* NiPdPt2 (P4/mmm): r²SCAN maximum on-site magnetic moment 1.11 Bohr magnetons, magnetisation μ0M 0.43 T, magnitude of the spin polarisation P at the Fermi energy 44 %, lowest energy among non-FM spin configurations, referenced to FM 30 meV per magnetic atom
* La₂WMoO₆ (No. 14): r2SCAN+U atomic volume 13.5 Å^3/atom
* Cu3Mo2O9 (Pnma): r²SCAN atomic volume 13.8 Å^3/atom; vs measured: volume = 13.74 Å³/atom (diffraction)
* BaSc₂O₄ (No. 63): PBE0 ΔHf -3.38 eV/atom
* (COS)2(CO2)9 (Pc): HSE calculated E_gap 5.44 eV
* Hf₃Pt (No. 223), (111) face: r²SCAN surface energy σ 1.83 J/m2
* K₆Sn₂SiS₉ (No. 62): HSE calculated band gap with SOC 1.81 eV
* x-Ca₂SiO₄: HSE calculated min. direct gap 6.13 eV
* Nb3Cd (C2/m): r²SCAN net magnetic moment μ 0.00 μ_B/atom
* MgZn₂BeO₄ (No. 121), neutral O vacancy (VO), O-rich conditions: r²SCAN formation enthalpy 4.84 eV
* B2AsP (Pna21), interstitial H: the study of a defect (r2SCAN, against HSE06's band edges) energy of formation of the defect with the Fermi energy at the gap centre, in the growth limit that favours it 2.85 eV
* SrAgVO₄ (No. 14): r²SCAN atomic volume 14.3 Å^3/atom
* ThTcCoSi2 (I-4m2), (001) surface, no spin: r²SCAN workfunction 2.48 eV
* SrNbON (P63mc): r²SCAN calculated E_gap 0.32 eV
* LiLa₇Ta₇IO₃₂ (No. 1): r2SCAN, from the elastic constants longitudinal elastic wave velocity of the polycrystalline aggregate 5.34 km/s, polycrystalline shear wave velocity vs 2.88 km/s, elastic Debye temperature 395 K
* HoSe₂ (No. 129): r²SCAN (remark: 4f moments left out) net magnetic moment μ 0.00 μ_B/atom
* V₂Fe (No. 139): r²SCAN maximum on-site magnetic moment 2.25 Bohr magnetons, magnetisation μ0M 0.00 T, magnitude of the spin polarisation P at the Fermi energy 0.00 %, lowest energy among non-FM spin configurations, referenced to FM -12 meV per magnetic atom
* Ti2TaO6 (C2/m): r2SCAN+U B0 246 GPa
* NaLiO (No. 194), (11-22) face: r²SCAN surface energy σ 0.74 J/m2
* Li₂HfN₂ (No. 164): r2SCAN+D4 B0 149 GPa
* Sc₃HfN (No. 156), (01-14) face: r²SCAN surface energy σ 1.51 J/m2
* Al₄GeP₃ (No. 215): r²SCAN volumetric mass density 2.65 g/cm³, energy relative to competing phases 142 meV atom⁻¹, cohesive energy 3.97 eV/atom, electronic density of states at the Fermi level N(EF) 0.68 per eV per atom
* LiAsO₃ (No. 15): HSEsol ΔHf -1.66 eV/atom
* Th₂N₂Te (No. 164): HSE net magnetic moment μ 0.00 μ_B/atom
* Cu₂ZnSiTe₂S₂ (No. 5): r2SCANh calculated E_gap 1.77 eV
* TmHfN₂ (No. 227): r²SCAN atomic volume 12.4 Å^3/atom
* Cs6Pb5InBr18 (P-1), (210) surface: r²SCAN surface energy σ 0.14 J/m2
* Pt8PTe7 (R3m), (0001) surface: the study of adsorption in HSE06 (starting from r2SCAN's structures) HSE06-calculated hydrogen adsorption energy ΔE_H -0.25 eV
* MgHf7O6N6 (Pa-3): r²SCAN Wulff-averaged surface energy 1.51 J/m2, flatness of the equilibrium crystal shape 1, elongation of the Wulff shape 1, nanoparticle formation energy (size 5 nm) -2.560 eV/atom
* Sr5GeTe3 (Cmcm): r2SCAN+rVV10 volumetric mass density 4.35 g/cm³, energy relative to competing phases 98 meV atom⁻¹, cohesive energy 3.85 eV/atom
* Li9MoN5 (I-4): r²SCAN ΔHf -0.74 eV/atom
* Mn₄SnGe (No. 129): r²SCAN calculated E_gap 0.00 eV